1. monoclinic LiNbO3 [C2/c], (001) surface plane, 4.9 Å thick: GGA-PBEsol electron affinity 3.39 eV [measured: LiNbO3 (R3c): electron affinity = 1.5 eV]
2. Al2SeS, sheet: GGA-PBEsol electron affinity 4.05 eV
3. hexagonal-diamond Ge, (10-11) surface plane, H-terminated 10.7 Å slab: WC electron affinity 3.52 eV
4. HfZrO4 [I41/a], (110) surface, 3.6 Å film: GGA-PBE electron affinity 2.42 eV
5. trigonal CdZnSe2 [P3m1], (11-20) surface plane, 6.2 Å thick: GGA-PBE electron affinity 3.85 eV
6. rhombohedral In2TeSe [R3m], two-dimensional crystal, 2 ML: PBE+D3 (remark: doubtful) electron affinity 4.73 eV
7. rhombohedral Ga3Al2As2Sb3 [R3m], (11-20) surface plane, 8.5 Å thick: LDA electron affinity 4.11 eV
8. tetragonal GeSc2Te4 [I-4m2], (100) surface plane, 5.8 Å thick: LDA electron affinity 4.52 eV
9. galena (PbS), (001) surface plane, 14.8 Å thick: TPSS electron affinity 3.44 eV [measured: PbS (Fm-3m): electron affinity = 4.6 eV (300 K)]
10. trigonal PbSiC2 [P3m1], (11-20) surface plane, 6.8 Å thick: PW91 electron affinity 4.66 eV
11. cubic SnGe [F-43m], (110) surface plane, H-terminated 8.6 Å slab: GGA-PBEsol electron affinity 3.78 eV
12. NaCl-type NaBr, (001) surface plane, 12.1 Å thick: r²SCAN electron affinity 1.76 eV [measured: NaBr (Fm-3m): electron affinity = 0.4 eV (experimental parameter quoted from the review by Poole et al.)]